Calculations on LiMgSc8Ag2Zn4 (space group P2/m) with PBEsol yield a volume per atom of 19.1 Å³ per atom.
Calculations on In<sub>6</sub>P<sub>4</sub>SbAs (space group C222) with HSE06 yield a volume per atom of 27.5 Å³ per atom.
Calculations on MgZrN<sub>2</sub> (space group Pnma) with PBEsol yield a volume per atom of 13.1 Å³ per atom.
With PBEsol, we obtain for BaSrAgB<sub>2</sub>S<sub>6</sub> (space group Cm) a volume per atom of 21.5 Å³ per atom.
With r2SCAN, we obtain for Zn4Ga6AlIn5 (space group C2/m) a volume per atom of 19.5 Å³ per atom.
Calculations on Cu<sub>2</sub>ZnSnSe<sub>2</sub>Te<sub>2</sub> (space group Fmm2) with PET-MAD-S 1.6 (machine-learned potential) yield a volume per atom of 25.9 Å³ per atom.
With PBEsol, we obtain for CoCu<sub>3</sub>Al<sub>5</sub> (space group I-4m2) a volume per atom of 15.0 Å³ per atom.
With PBEsol, we obtain for MnFe<sub>2</sub>B (space group I-4) a volume per atom of 8.9 Å³ per atom.
With PET-OMAD-S (machine-learned potential), we obtain for Ru<sub>2</sub>PtGa<sub>3</sub> (space group P4/mmm) a volume per atom of 13.7 Å³ per atom.
Calculations on CsRb2Ag3AsP (space group R3m) with PET-OMat-S (machine-learned potential) yield a volume per atom of 31.9 Å³ per atom.
Calculations on YRh<sub>2</sub>Sn (space group I4/mmm) with PBEsol yield a volume per atom of 17.6 Å³ per atom.
With r2SCAN, we obtain for Sr<sub>3</sub>Al<sub>2</sub>Sn<sub>4</sub> (space group C2/m) a volume per atom of 29.7 Å³ per atom.
With MACE-MPA-0 (machine-learned potential), we obtain for SiSe2 (space group I-42d) a volume per atom of 27.5 Å³ per atom. Measurements on SiSe2 (Ibam) find a volume of 28.25 Å³/atom (diffraction).
With r2SCAN, we obtain for BaSr<sub>4</sub>Ca (space group P4/mmm) a volume per atom of 55.1 Å³ per atom.
With r2SCAN-L, we obtain for TaAg<sub>2</sub>Pt<sub>2</sub> (space group Cm) a volume per atom of 16.6 Å³ per atom.
Calculations on Sc<sub>2</sub>NbZn (space group P4/mmm) with PBEsol yield a volume per atom of 18.8 Å³ per atom.
With PBEsol, we obtain for BeCu<sub>2</sub>Cl<sub>4</sub> (space group I-42m) a volume per atom of 19.5 Å³ per atom.
Calculations on LaIrSn<sub>3</sub> (space group I4mm) with r2SCAN yield a volume per atom of 25.3 Å³ per atom.
With r2SCAN, we obtain for CaCu<sub>8</sub>As<sub>4</sub> (space group I4/m) a volume per atom of 15.5 Å³ per atom.
With PBEsol, we obtain for Sr4Al3Ga3 (space group Amm2) a volume per atom of 28.2 Å³ per atom.
With r2SCAN, we obtain for Cu<sub>2</sub>GeSe<sub>3</sub> (space group Cm) a volume per atom of 21.6 Å³ per atom. In the lab, Cu2GeSe3 (Cc) shows a volume of 21.48 Å³/atom (293 K, diffraction).
With r2SCAN, we obtain for Hf4Ta4Mn3Ru5 (space group P-43m) a volume per atom of 15.7 Å³ per atom.
With MACE-MPA-0 (machine-learned potential), we obtain for Zr3N (space group P-31c) a volume per atom of 18.3 Å³ per atom.
Calculations on Sr<sub>2</sub>YScAu<sub>4</sub>Zn<sub>4</sub> (space group C2/m) with HSE06 yield a volume per atom of 22.7 Å³ per atom.